Calculated properties

According to OFR2, InAl3AsSb3 [R3m] has a volume of 29 Å³/atom.
According to TPSSh, tetragonal Ca2 Sb2 Se1 Sr2 [I4/mmm] has a volume of 35 Å³/atom.
At the PBEsol level, BaCaCd4As4 [Cmmm] shows a volume of 24 Å³/atom.
At the r²SCAN+D3(BJ) level, orthorhombic Mo1 Nb2 S8 Ta1 [Pmm2] shows a volume of 19 Å³/atom.
At the TM level, hexagonal K2 Nb1 S4 V1 [P-6m2] shows a volume of 19 Å³/atom.
At the r2SCAN level, trigonal Ag1 Au1 In2 Pd2 [P3m1] ((0001) in-plane biaxial strain of +2%) shows a volume of 18 Å³/atom.
At the PBEsol level, tetragonal Tl2 Zr1 [I41/amd] shows a volume of 23 Å³/atom.
According to HSE06, hexagonal B2 Pt3 Y1 [P6/mmm] has a volume of 14 Å³/atom.
At the PBEsol level, orthorhombic Ag1 Cs1 Np1 S3 [Cmcm] ((001) in-plane biaxial strain of +1.2%) shows a volume of 27 Å³/atom. As measured, unstrained Ag1 Cs1 Np1 S3 (Cmcm) has a volume of 26.86 Å³/atom (100 K, diffraction).
According to r2SCAN, monoclinic Ba1 Ca1 Se1 Te1 [Cm] has a volume of 35 Å³/atom.
According to MACE-MPA-0+D3(BJ) (machine-learned potential), C10H22Cl4Se2Sn [C2/c] (at 2 GPa) has a volume of 11 Å³/atom. Measurements on C10H22Cl4Se2Sn (C2/c) at ambient pressure find a volume of 11.67 Å³/atom (120 K, diffraction).
At the r2SCAN level, Gd2S3-type Y2O3 (P = 5 GPa) shows a volume of 12 Å³/atom. In experiments on Y2O3 (Ia-3) at ambient pressure, the volume is 14.81 Å³/atom (diffraction).
According to r2SCAN, tetragonal Ir2 La1 Si1 Sn1 [I4mm] has a volume of 20 Å³/atom.
According to rev-vdW-DF2, 1T-VTe2 ((0001) in-plane biaxial strain of -3%) has a volume of 24 Å³/atom. In experiments on unstrained VTe2 (C2/m), the volume is 24.47 Å³/atom (diffraction).
At the r2SCAN level, CsRb2RhO4 [I-4m2] shows a volume of 21 Å³/atom.
At the vdW-DF2 level, rhombohedral In2 Se4 Zn1 [R3m] ((0001) in-plane biaxial strain of +2%) shows a volume of 31 Å³/atom. Experiment gives unstrained In2 Se4 Zn1 (I-4) a volume of 26.60 Å³/atom (diffraction).
According to r2SCAN, VSi [P213] has a volume of 13 Å³/atom.
According to r2SCAN, orthorhombic Ge1 O4 Sn1 [Cmmm] has a volume of 11 Å³/atom.
According to SevenNet-0 (machine-learned potential), Ta4V2FeRu [P4/mmm] has a volume of 16 Å³/atom.
At the PET-OMat-S (machine-learned potential) level, orthorhombic B2 C1 U1 [Pmma] shows a volume of 11 Å³/atom.
According to r2SCAN, tetragonal Co4 Cu1 Pt5 [P4/mmm] ((001) in-plane biaxial strain of +1%) has a volume of 13 Å³/atom.
According to PET-MAD-S 1.6 (machine-learned potential), cubic Cs3 H6 Rh1 [Fm-3m] has a volume of 19 Å³/atom.
At the MACE-MPA-0 (machine-learned potential) level, orthorhombic Cd2 Cu3 Ni3 [Pmmm] shows a volume of 14 Å³/atom.
At the r2SCAN level, monoclinic Co1 Nb2 Ru4 W1 [C2/m] shows a volume of 14 Å³/atom.